First-principles data

Bi2SF4 (R-3m) / HSE06 / calculated Eg (direct) 3.67 eV / calculated band gap including spin-orbit coupling 2.51 eV
ZnInO(BO3) (Pnma) / HSE06 / calculated Eg (direct) 3.81 eV
Ru2TaIn (Fm-3m) / HSE06 / calculated Eg (direct) 0.47 eV / calculated band gap including spin-orbit coupling 0.27 eV
GdAsO4 (gadolinium orthoarsenate) (I41/a) / HSE06 / calculated Eg (direct) 6.09 eV
γ-copper iodide / HSE06+D3 / calculated Eg (direct) 2.74 eV / calculated band gap including spin-orbit coupling 2.51 eV / theoretical density 5.96 g/cm3 / energy above the convex hull of competing phases -55 meV per atom; vs experimental value: band gap = 3.06 eV (sphalerite, 298 K), band gap = 3.0 eV (approximate), density = 5.68 g/cm³ (marshite, cubic, specific gravity)
2H-MoTe2 (P63/mmc) / HSE06 / calculated Eg (direct) 1.40 eV / calculated band gap including spin-orbit coupling 1.15 eV; vs experimental value: smallest direct gap = 1.06 eV (spectroscopic ellipsometry), band gap = 1.0 eV (2H, bulk, indirect)
K40Cu7AsO16Se8 (P1) / HSEsol / calculated Eg (direct) 1.32 eV / calculated band gap including spin-orbit coupling 1.27 eV / theoretical density 2.56 g/cm3 / energy above the convex hull of competing phases 26 meV per atom
Ba12MoZnSn3P11 (P1) / HSE06 / calculated Eg (direct) 0.68 eV
Sr2PbHfSi2O10 (P-1) / HSE06 / calculated Eg (direct) 4.27 eV
KNbTe2 (P63/mmc) / HSE06 / calculated Eg (direct) 1.07 eV / calculated band gap including spin-orbit coupling 0.92 eV
Li6Ca3MgP2N8 (P1) / r²SCAN / calculated Eg (direct) 3.42 eV
tetragonal bismuth oxide iodide / HSE06 / calculated Eg (direct) 2.64 eV; vs experimental value: smallest direct gap = 1.94 eV (298 K, optical absorption)
SnAs2O7 (C2) / r²SCAN / calculated Eg (direct) 3.23 eV
Li2CO3·H2O (P21/c) / HSE06+D3 / calculated Eg (direct) 7.50 eV / theoretical density 2.04 g/cm3 / energy above the convex hull of competing phases 28 meV per atom
Hf2N2Te (Immm) / HSE06 / calculated Eg (direct) 1.65 eV / calculated band gap including spin-orbit coupling 1.55 eV
majindeite (Mg2Mo3O8) / r2SCANh / calculated Eg (direct) 2.78 eV / calculated band gap including spin-orbit coupling 2.78 eV / theoretical density 5.47 g/cm3
SrAl2O4 (strontium aluminate) (P21) / HSE06 / calculated Eg (direct) 6.04 eV; vs experimental value: band gap = 6.5 eV
3R β-CuSCN (R3m) / HSE06 / calculated Eg (direct) 3.76 eV; vs experimental value: CuSCN (rhombohedral beta-CuSCN, R3m): smallest direct gap = 3.84 eV (film, UV-vis absorption)
Cs2ScTiO3N (P21/m) / HSE06 / calculated Eg (direct) 3.52 eV
SrAgSF (P4/nmm) / HSE06 / calculated Eg (direct) 2.37 eV / calculated band gap including spin-orbit coupling 2.36 eV
Ca2YAu2O4Cl (P-3m1) / HSE06 / calculated Eg (direct) 3.80 eV / calculated band gap including spin-orbit coupling 3.46 eV
BaTb2O4 (C2/m) / HSE06 (remark: 4f levels left out) / calculated Eg (direct) 4.61 eV
triclinic WO3 (P-1) / HSE06 / calculated Eg (direct) 2.99 eV / calculated band gap including spin-orbit coupling 2.96 eV; vs experimental value: band gap = 2.75 eV (triclinic delta), band gap = 2.6 eV (δ (triclinic), before transition to ε phase near -40 C)
rutile germania / HSE06 / calculated Eg (direct) 3.74 eV; vs experimental value: optical gap = 5.35 eV (rutile, direct-allowed transition)